DFT results

[PBE] NbTeSe, nanosheet (remark: without LO-TO splitting): highest optical phonon frequency at Γ = 269 cm⁻¹
[PET-OMat-S (machine-learned potential)] K₄ZnSb₂ (C222₁, orthorhombic) (remark: without LO-TO splitting): highest optical phonon frequency at Γ = 282 cm⁻¹
[PBE+D3(BJ)] ordered In₀.₅Ga₀.₅Te, nanosheet (remark: without LO-TO splitting): highest optical phonon frequency at Γ = 253 cm⁻¹
[PBE] NaAgClI (R3m, rhombohedral), at 2 GPa (remark: without LO-TO splitting): highest optical phonon frequency at Γ = 161 cm⁻¹
[PBE] wurtzite indium(III) antimonide (remark: without LO-TO splitting): highest optical phonon frequency at Γ = 167 cm⁻¹; vs experiment: InSb (zinc blende, F-43m): highest zone-centre phonon = 180 cm⁻¹ (Raman spectroscopy)
[PBEsol] Cd₄SSeTe₂ (P-42m, tetragonal) (remark: without LO-TO splitting): highest optical phonon frequency at Γ = 243 cm⁻¹
[PET-MAD-S 1.6 (machine-learned potential)] Sc₄YN₅ (C2/m, monoclinic) (remark: without LO-TO splitting): highest optical phonon frequency at Γ = 618 cm⁻¹
[LDA] VFe2Al (Fm-3m) (remark: without LO-TO splitting): highest optical phonon frequency at Γ = 398 cm⁻¹
[SevenNet-l3i5 (machine-learned potential)] NiAg (Pm-3m, cubic) (remark: without LO-TO splitting): highest optical phonon frequency at Γ = 220 cm⁻¹
[PBEsol] L10 NiFe (remark: without LO-TO splitting): highest optical phonon frequency at Γ = 300 cm⁻¹
[PBEsol] LiNa₂CuSe₂ (P-6m2, hexagonal), +0.5% biaxial strain in the (0001) plane (remark: without LO-TO splitting): highest optical phonon frequency at Γ = 453 cm⁻¹
[PBEsol] ordered Hf₀.₅Zr₀.₅N (P4/mmm, tetragonal), +1% uniaxial strain along [100] (remark: without LO-TO splitting): highest optical phonon frequency at Γ = 522 cm⁻¹